| formula | symmetry | case | measured | method | volume per atom [Å3/atom] |
|---|---|---|---|---|---|
| niobium tungsten oxide Nb₃WO₈ | P2/m | - | - | DFT (PBE) | 11.9 |
| α-FeO₄S | - | -1.2% axial strain in the [100] direction | unstrained FeO4S (Pnma): volume 11.81 Å³/atom (293 K, diffraction) | MACE-MPA-0 (machine-learned potential) | 12.3 |
| CuPt-ordered AsIn₂Sb | - | - | - | PET-OMat-S (machine-learned potential) | 33.1 |
| CdNiCl4 | C2/m | -2.4% uniaxial strain along [010] | - | rVV10 | 22.3 |
| AlBN₂ | Pmm2 | - | - | PET-OMat-S+D3(BJ) (machine-learned potential) | 11.8 |
| Ge₂Pt₆Si | P6̄ | -1.6% equibiaxial strain in (112̄0) | - | DFT (r2SCAN) | 15.2 |
| BBe₂F₂KO₃ | R3̄c | - | volume 11.77 Å³/atom (298 K, diffraction) | DFT (PBEsol) | 11.8 |
| β-BFe | - | - | volume 8.23 Å³/atom (300 K, diffraction) | DFT (LDA) | 7.5 |
| tungsten molybdenum nitride WMoN₂ | P3̄m1 | -1% equibiaxial strain in (101̄0) | - | MACE-MPA-0 (machine-learned potential) | 9.8 |
| Fe₆GeSi | P4/mmm | - | - | DFT (PBE) | 11.7 |
| Dy7V4InGe12 | P4/m | - | - | DFT (PBE) | 20.5 |
| zirconium telluride Zr₅Te₄ | I4/m | - | volume 24.74 Å³/atom (293 K, diffraction) | DFT (r2SCAN) | 25.4 |
| In | I4/mmm | - | volume 25.49 Å³/atom (diffraction) | DFT (r2SCAN) | 26.3 |
| AlB₃N₄ | Imm2 | at 3 GPa | - | GFN1-xTB (tight binding) | 9.7 |
| Ag₃Cu₂NiSn₂ intermetallic | Pmm2 | -1.5% equibiaxial strain in (010) | - | DFT (LDA) | 15.3 |
| NbS₂Te₂W | P3m1 | - | - | PBE+D3(BJ) | 21.2 |